Simulation summary

rock-salt CaO (Fm-3m), pressure: 12 GPa / rigid-ion Morse (force field) / volume 12.6 Å³/atom [expt.: CaO (Fm-3m) at ambient pressure: volume = 13.92 Å³/atom (298 K, diffraction)]
Zn2SeTe (P3m1), pressure: 2 GPa / HSE06 / volume 25.2 Å³/atom
Ga3Ru2 (I4/mmm), [100] axis strained uniaxially by -0.75% / PBEsol / volume 13.6 Å³/atom
Nb2CN (Imm2) / r2SCAN+SOC / volume 11.2 Å³/atom
TaP (P-62m) / r2SCAN+D3(BJ) / volume 17.6 Å³/atom
Zn4MgSe2Te3 (R3m) / OFR2 / volume 26.5 Å³/atom
Ni2ZnSb (Fm-3m) / r²SCAN / volume 13.6 Å³/atom
Al3PdSr3Ge2 (P-62m) / PBEsol / volume 22.4 Å³/atom
Pb2CuAs3 (Cc), (010)-plane biaxial strain: +1.5% / LDA / volume 27.3 Å³/atom
Ir2NiAgAl4 (Cmmm) / HSE06 / volume 13.6 Å³/atom
Si-III, (001)-plane biaxial strain: -0.8% / PBEsol / volume 17.7 Å³/atom [expt.: unstrained Si (Ia-3): volume = 18.26 Å³/atom (diffraction)]
Bi2TmO4Br (P4/mmm), (001)-plane biaxial strain: +0.75% / r²SCAN / volume 17.4 Å³/atom [expt.: unstrained Bi2TmO4Br (P4/mmm): volume = 16.95 Å³/atom (diffraction)]